CsK2HSe2O8 (space group Cm, #8) by MACE-MPA-0 (machine-learned potential) -> formation energy -1.42 eV/atom
SrCuCrS3 (space group P2_1/m, #11), neutral V_Sr center, 24 atoms per supercell, pure elements as reference by SOGGA (remark: doubtful: it includes the strain energy of another functional's geometry) -> E_form 4.48 eV
tetradymite-type Sb2SeTe2, Al_Sb center, 25% Al-doped by r²SCAN+rVV10 -> calculated largest energy gap near the Fermi level 0.609 eV, calculated energy gap between occupied and unoccupied states 0.609 eV [experiment: undoped Sb2SeTe2 (R-3m): band gap = 0.34 eV (296 K, optical transmission)]
SrMgGe (space group Pnma, #62), (001)-oriented surface, thickness t = 8.5 Å by HSE06 -> EA 2.17 eV
NaAg3ZrS4 (space group P-43m) by MACE-MPA-0 (machine-learned potential) -> formation energy -0.75 eV/atom
BaGa4 (space group I4/mmm), (100) surface, 11.3 Å film by PBEsol (remark: doubtful) -> average DOS within approximately ±0.2 eV of the Fermi level 0.487 states/eV per atom
CuAsF5 (space group C2/c, #15), two-dimensional (2D) nanosheet, 2-layer by r²SCAN+D4 (remark: not the ground state) -> E_vac − E_VBM 8.33 eV
MgAl2GeN4 (space group Amm2) by HSE06 -> calculated bandgap energy 2.28 eV
IrCoCuAl (space group F-43m, #216), (110)-oriented surface, thickness t = 6.2 Å by optPBE-vdW (remark: doubtful: it includes the strain energy of another functional's geometry) -> γ_surf 1.99 J m⁻²
MgZr3O (space group Pm-3m), neutral Mg vacancy, 35-atom cell by PBEsol -> calculated energy gap between occupied and unoccupied states 0.000 eV
Sc2IrCoGa4 (space group Amm2, #38), (010)-oriented surface, thickness t = 10.2 Å by BLYP -> workfunction 3.69 eV
LaPd2Au (space group Pmma, #51), Sr_La center, 1/8 substitution by r²SCAN -> average DOS within approximately ±0.4 eV of the Fermi level 0.352 states/eV per atom